Computed values

| Formula | Symmetry | System | Functional | Remark | Ionization energy [eV] | experiment |
|---|---|---|---|---|---|---|
| Al2AsSb | R3m | (11-20) surface, 8.5 Å film | DFT-PBEsol | - | 4.98 | - |
| Hg4ZnSe5 | R3m | (11-20) surface, 4.3 Å film | RPBE | - | 5.21 | - |
| Cd2ZnS2Se | Imm2 | (010) surface, 8.3 Å film | HSE06@PBE | - | 6.38 | - |
| Ge3SSeTe | P3m1 | (11-20) surface, 5.9 Å film | DFT-PBEsol | - | 4.81 | - |
| rhombohedral YAlO3 | R-3c | (11-20) facet, 8.0 Å thick film | DFT-PBE | - | 6.37 | - |
| PbCl2 | - | sheet | PW91 | - | 7.38 | - |
| WSSe | - | sheet | PBE0@PBE | doubtful | 6.40 | - |
| rhombohedral Al2TeSe | R3m | sheet, number of layers: 3 | r2SCAN+rVV10 | doubtful | 5.14 | - |
| orthorhombic Al3AsSb2 | Imm2 | (010) facet, 6.3 Å thick film | DFT (LDA) | - | 5.32 | - |
| rhombohedral TlGaPAs | R3m | (11-20) facet, 8.3 Å thick film | PBE+D3(BJ) | - | 5.02 | - |
| cubic SrF2 | - | (311) facet, 5.3 Å thick film | DFT-PBE | - | 6.17 | SrF2 (Fm-3m): ionisation energy = 10.96 eV (printed as work function, counted from valence band top) |
| wurtzite AlN | - | (10-10) facet, 8.1 Å thick film | DFT-PBEsol | - | 5.72 | AlN (P63mc): ionisation energy = 9.5 eV (air-exposed epitaxial film, unchanged after sputter and anneal, synchrotron ARUPS) |
| trigonal InGaAlN3 | P3m1 | (11-20) facet, 8.2 Å thick film | HSE06@PBE | - | 6.09 | - |
| altaite (PbTe) | - | (001) facet, 9.8 Å thick film | DFT-PBEsol | - | 4.28 | PbTe (Fm-3m): ionisation energy = 4.9 eV (photoemission threshold) |
| rhombohedral Si2GeSn | R3m | (11-20) facet, 4.1 Å thick hydrogen-passivated film | MS2 | - | 5.27 | - |
| delafossite CuGaO2 | - | (11-20) facet, 7.4 Å thick film | DFT (r2SCAN) | - | 4.68 | - |
| argutite (GeO2) | - | (110) facet, 12.7 Å thick film | DFT (LDA) | - | 8.22 | - |
| rhombohedral HfSiC2 | R3m | (11-20) facet, 5.0 Å thick film | DFT (r2SCAN) | - | 3.77 | - |
| tetragonal Na3VO4 | I-42m | (100) facet, 5.0 Å thick film | DFT-PBE | - | 4.51 | - |
| rhombohedral Tl2O | R-3m | sheet, 1L | rev-vdW-DF2 | - | 4.99 | - |
| rutile TiO2 | - | (001) facet, 5.9 Å thick film | WC | - | 6.86 | ionisation energy = 7.57 eV (single crystal, (001) face, UPS work function plus XPS valence-band edge) |
| monoclinic W2SSe3 | P2_1/m | sheet, number of layers: 2 | HSE06@PBE | - | 5.42 | - |
| rhombohedral Al5P4As | R3m | (11-20) facet, 7.9 Å thick film | HSEsol | - | 6.16 | - |
| ZrPtS2Se2 | - | sheet | DFT-PBEsol | doubtful | 5.83 | - |